Calculated properties

formula & space group & functional & result & experiment \\
\hline
LuThTaO6 & Cm & r²SCANh & calculated minimum direct energy gap 4.50 eV; density ρ 9.77 g/cm3; energy relative to the most stable decomposition products 198 meV atom⁻¹ & - \\
SrLaCuO4 & I4mm & DFT-HSE06 & calculated minimum direct energy gap 2.05 eV; density ρ 6.44 g/cm3; energy relative to the most stable decomposition products 55 meV atom⁻¹ & - \\
KLaAlF$_7$ & P2$_1$ & r²SCANh & calculated minimum direct energy gap 8.87 eV; density ρ 4.09 g/cm3; energy relative to the most stable decomposition products 22 meV atom⁻¹ & - \\
InOCl & Pmmn & DFT-HSE06 & calculated minimum direct energy gap 4.08 eV & - \\
CsK(ClO$_4$)$_2$ & R$\bar{3}$m & DFT-HSE06 & calculated minimum direct energy gap 7.76 eV; density ρ 2.82 g/cm3; energy relative to the most stable decomposition products 59 meV atom⁻¹ & - \\
Hg3AsS4Cl & P63mc & HSE06+D3 & calculated minimum direct energy gap 2.75 eV; density ρ 6.64 g/cm3; energy relative to the most stable decomposition products 0 meV atom⁻¹ & - \\
CaCo$_2$O$_4$ & Pm & DFT-HSE06 & calculated minimum direct energy gap 4.09 eV & - \\
ZrOSe & Pnma & DFT-PBE & calculated minimum direct energy gap 1.60 eV & - \\
Bi$_2$Ge$_3$Te$_6$ & R3m & DFT-HSE06 & calculated minimum direct energy gap 0.53 eV & Bi2Ge3Te6 (R-3m): band gap = 0.24 eV (0 K, intrinsic conductivity against temperature) \\
Li$_2$Mg$_3$Te$_4$ & P$\bar{4}$2m & HSEsol & calculated minimum direct energy gap 3.15 eV; density ρ 3.75 g/cm3; energy relative to the most stable decomposition products 40 meV atom⁻¹ & - \\
Pb$_3$OF$_4$ & C2 & DFT-PBE & calculated minimum direct energy gap 3.13 eV & - \\
LiMgPS$_4$ & I$\bar{4}$ & DFT-HSE06 & calculated minimum direct energy gap 4.08 eV & - \\
Li$_2$PtO$_3$ & C2/m & DFT-r2SCAN & calculated minimum direct energy gap 2.43 eV & band gap = 2.3 eV (UV-visible reflectance) \\
CaSeO3 & P21/c & DFT-HSE06 & calculated minimum direct energy gap 6.08 eV & - \\
Be$_2$(BO$_3$)F & R$\bar{3}$c & DFT-r2SCAN & calculated minimum direct energy gap 6.88 eV & - \\
NaBeAs & P6$_3$/mmc & DFT-HSE06 & calculated minimum direct energy gap 2.26 eV & - \\